| formula | symmetry | system | theory | remark | result | experimental value |
|---|---|---|---|---|---|---|
| TaNbO5 | Pnma | - | HSE06 hybrid DFT | - | calculated E_gap 3.94 eV | - |
| Ba2CdAs2 (barium cadmium arsenide) | Ibam, no. 72 | - | r2SCAN meta-GGA | - | average volume per atom 32.9 Å^3/atom | Ba2CdAs2 (Cmc21): volume 32.18 Å³/atom (150 K, diffraction) |
| ordered Sr0.5Ca0.5NiZn | Pmc2_1, no. 26 | - | r2SCAN meta-GGA | - | bulk modulus B0 53 GPa | - |
| Zr-Ti-Mo compound ZrTiMo | Imma, no. 74 | - | r2SCAN meta-GGA | - | surface energy of the most stable facet and termination 1.75 J/m^2; work function of the most stable termination of the lowest-energy surface 3.53 eV | - |
| Ir2O24Sr7Ti6V | P1, no. 1 | - | HSE06 hybrid DFT | the magnetic order is undecided | largest site-resolved magnetic moment 1.54 μ_B; spontaneous magnetization 0.02 T; E(lowest non-FM order) − E(FM) 0.0 meV per magnetic atom | - |
| HoNiGe3 (holmium nickel germanide) | Cmmm, no. 65 | (010) surface plane | r2SCAN meta-GGA | on (010), next to Ge | ΔE‡_diss(NH3*, r²SCAN) 0.83 eV; ETS for NH3 dissociation in r2SCAN -0.166 eV; energy of dissociatively adsorbed NH3 with adjacent fragments, using the r²SCAN functional -0.82 eV | - |
| Ti-Ni-Zn compound TiNiZn2 | Fm-3m, no. 225 | - | r2SCAN meta-GGA | - | magnetization M 0.00 μB per atom | - |
| alpha-lanthanum metaborate | - | - | r²SCAN+rVV10 | - | average volume per atom 10.4 Å^3/atom | volume 10.60 Å³/atom (diffraction) |
| strontium zirconate (SrZrO3) | Pnma, no. 62 | - | a fit to the RPA's screening (on r²SCAN's bands) | - | reciprocal screening length 1.41 Å⁻¹ | - |
| NiO48P16Sn4Zn3 | P1, no. 1 | - | r2SCAN meta-GGA | - | bulk modulus B0 31 GPa | - |
| rock-salt HfN | Fm-3m | - | DFT (PBEsol) | - | formation energy per atom -1.88 eV atom⁻¹ | formation enthalpy -88.2 kcal/mol (B1, 298 K) |
| layered perovskite Ca3O7Ti2 (110) | - | - | r²SCAN+rVV10 | - | γ_surf 1.29 J/m^2 | - |
| Ba24Ge7ReO40 | I-4m2 | - | r²SCANh | the magnetic order is undecided | largest site-resolved magnetic moment 1.00 μ_B; spontaneous magnetization 0.03 T | - |
| MnMo2Te4 (manganese molybdenum telluride) | C2/m, no. 12 | - | HSE06 hybrid DFT | - | calculated lowest direct bandgap 0.85 eV; calculated fundamental gap including spin–orbit effects 0.84 eV | - |
| lithium calcium silicate (Li2CaSiO4) | I-42m, no. 121 | - | r2SCAN meta-GGA | - | position of the hole polaron level relative to the valence band edge 2.28 eV; EST (hole) 0.73 eV | - |
| ClO2SbSr | Cmcm, no. 63 | - | HSE06 hybrid DFT | - | calculated E_gap 4.25 eV | - |
| MgO6Sr2Te (110) | C2/m, no. 12 | - | band alignment (HSE06, as a correction to r²SCAN) | about 2.2 eV less on a face of like energy | ΔEc vs cubic SiC (HSE06) 3.62 eV | - |
| Ba2BiInSe5 | Cmc21 | - | HSE06 hybrid DFT | - | calculated E_gap 1.79 eV | optical gap 1.4 eV (powder, 298 K, diffuse reflectance) |
| β-zirconium nitride bromide | - | - | optB86b-vdW | - | D_calc 5.47 g/cm³; energy relative to competing phases -177 meV atom⁻¹ | - |
| Mn2Fe(CN)6 | P-31m | interstitial Ni | r2SCAN meta-GGA | - | Ni–host binding energy for a single guest atom -1.19 eV; excess volume of the cell with one added Ni atom over the pristine cell 3.4 Å3; change in total magnetization of the cell upon insertion of one Ni atom 0.00 μ_B | - |
| Cu2GeHgSTe3 (010) | Cm, no. 8 | - | r²SCAN+rVV10 | - | γ_surf 0.51 J/m^2 | - |
| A15 AsV3 | - | - | DFT (PBEsol) | - | shear modulus G 120 GPa; modulus of elasticity 303 GPa | - |
| TmBiTe3 (thulium bismuth telluride) | P2_1/m, no. 11 | - | r²SCAN+D4 | - | formation energy per atom -0.93 eV atom⁻¹ | - |
| TaNi2Se2 (tantalum nickel selenide) | Pnma, no. 62 | - | r²SCAN+rVV10 | - | formation energy per atom -0.57 eV atom⁻¹ | - |
| HfZrN | Pmn21 | (012) surface | RPBE | on the Hf side of (012), next to Hf and Zr | DFT-RPBE N2 dissociation barrier relative to the adsorbed molecule 0.48 eV; RPBE dissociative adsorption energy of N2 (adjacent fragments) -5.52 eV | - |
| Ni-Pd compound Ni2Pd | I4_1/amd, no. 141 | - | r2SCAN meta-GGA | - | D_calc 10.19 g/cm³; energy relative to competing phases 43 meV atom⁻¹; cohesive energy Ec 4.44 eV atom⁻¹; D(EF) 1.18 per eV per atom | - |
| GeIn2MgN4 | Pmn2_1, no. 31 | - | evGW0 | - | calculated E_gap 2.45 eV | - |
| Fe3Al2Ge | P63/mmc | (10-11) surface | r²SCAN+rVV10 | - | γ_surf 1.85 J/m^2 | - |
| SiC6As2H18Cl4 (10-2) | P2_1/c, no. 14 | - | r²SCAN+rVV10 | - | γ_surf 0.12 J/m^2 | - |
| Hf11N12 (hafnium nitride) | P-1, no. 2 | - | r2SCAN meta-GGA | - | Wulff shape elongation 1.03; Wulff shape flatness 1.107; area fraction of the dominant facet family in the Wulff shape 36 %; weighted surface energy of the Wulff shape 1.61 J/m^2; E_f of a 5 nm nanoparticle -1.735 eV atom⁻¹; ECS sphericity 0.82 | - |
| face-centered cubic cobalt (111) | - | - | RPBE | on (111) | dissociative adsorption barrier of gas-phase CO2 (RPBE) 0.931 eV; CO2 dissociation TS energy (RPBE) 0.93 eV; RPBE dissociative adsorption energy of CO2 (adjacent fragments) -0.06 eV | - |
| K-In-Bi compound K2InBi | Pbcm, no. 57 | - | r²SCAN+rVV10 | - | D_calc 4.62 g/cm³; energy relative to competing phases 9 meV atom⁻¹; cohesive energy Ec 2.20 eV atom⁻¹; D(EF) 0.12 per eV per atom | - |